First-principles data

1. Zr2Ag4Zn3 (Fmmm, No. 69), (001)-oriented surface, film thickness 20.1 Å: PBEsol calculated band gap 0.0 eV
2. 2H-WS2 (P63/mmc), sheet, 3 layers: HSE06@PBE calculated band gap 1.7 eV; vs experiment: WS2 (bilayer, P63/mmc): optical gap 1.73 eV (few layers, 2 layers, 300 K, photoluminescence)
3. Nb2WTiO8 (Cmmm, No. 65), (100)-oriented surface, film thickness 10.2 Å: PBEsol calculated band gap 0.0 eV
4. K5AuO2Te (P4/mmm, No. 123): r2SCANh calculated band gap 2.2 eV
5. WCr5 (C2/m, No. 12): HSE06 calculated band gap 0.0 eV
6. BaMgPb (P4/nmm, No. 129): HSE06 calculated band gap 0.0 eV
7. Yb3AuIn3Ge2 (P-62m, No. 189), (10-10)-oriented surface, film thickness 18.9 Å: GAM (remark: 4f levels left out) calculated band gap 0.0 eV; vs experiment: bulk Yb3AuIn3Ge2 (P-62m): band gap 0 eV (metallic, no gap)
8. PdZrWSe6 (Cm, No. 8), nanosheet, 1-layer slab: HSEsol calculated band gap 0.0 eV
9. LaY2RhPd2Sn3 (Amm2, No. 38): HSE06 calculated band gap 0.0 eV
10. CdPSe2S (C2/m), sheet, 2 layers: HSE06+D3 calculated band gap 2.5 eV
11. Fe2MoMn (Immm, No. 71): r2SCAN (remark: doubtful) calculated band gap 0.0 eV
12. BaZnOS (P3m1, No. 156), (11-20)-oriented surface, film thickness 8.0 Å: r2SCAN calculated band gap 3.0 eV; vs experiment: bulk BaZnOS (orthorhombic): band gap 3.9 eV
13. Ba3SrPBr5 (Imm2, No. 44): HSE06 calculated band gap 2.6 eV
14. MgCd4O5 (I-4, No. 82), (100)-oriented surface, film thickness 3.9 Å: HSE06 calculated band gap 2.0 eV
15. MgTiCuIn, (110) film, about 11 Å thick, with Al for the outermost In: HSE06 calculated band gap 0.0 eV
16. CeAl (Cmcm, No. 63): HSE06 calculated band gap 0.0 eV
17. Y2NiZnO6 (R-3, No. 148), (11-20)-oriented surface, film thickness 5.4 Å: r2SCAN+rVV10 calculated band gap 0.7 eV
18. MnS6F2 (C2/m, No. 12): HSE12s (remark: not the ground state) calculated band gap 2.5 eV
19. InGaZnO4 (R3m, No. 160), (11-20)-oriented surface, film thickness 6.6 Å: HSE06+D3(BJ) calculated band gap 3.1 eV; vs experiment: bulk InGaZnO4 (R-3m): band gap 3.27 eV (powder, optical gap)
20. Mn4Co3Ni (I4/mmm), (100) surface, 6.0 Å film: HSE12 calculated band gap 0.0 eV
21. Mg3Hg2Se5 (I-4m2, No. 119), (100)-oriented surface, film thickness 6.4 Å: BLYP+D3(BJ) calculated band gap 1.3 eV
22. RbO2Cl (Cmcm, No. 63): PBEsol calculated band gap 2.3 eV
23. Y2InN (Cmcm), (110) surface, 10.3 Å film: mBEEF calculated band gap 0.0 eV
24. BaTiF6 (R-3m, No. 166), (11-20)-oriented surface, film thickness 11.1 Å: vdW-DF-cx calculated band gap 4.4 eV
25. CaLa2O2 (I4/mmm, No. 139), (101)-oriented surface, film thickness 12.0 Å: PBEsol calculated band gap 0.0 eV
26. Tl2SeI4 (I4/mmm, No. 139): HSE06 calculated band gap 2.0 eV
27. TiAu, thin film exposing the (100) face, t ≈ 14 Å, outermost Au atoms replaced with Cu: HSE06 calculated band gap 0.0 eV
28. Sc3GeS2 (Immm, No. 71): WC calculated band gap 0.0 eV
29. Y3Ir2NiAl3 (P-62m), (10-10) surface, 12.0 Å film: PBEsol calculated band gap 0.0 eV
30. Sc3RhAl3Si2 (P-62m): HSE06 calculated band gap 0.0 eV
31. PbGeO4 (Pnc2, No. 30): BLYP+D3(BJ) (remark: doubtful: it relaxed to a cell whose proportions differ from the given one's by over 8%) calculated band gap 0.0 eV
32. SrAuAg (Pnma): HSE06 calculated band gap 0.0 eV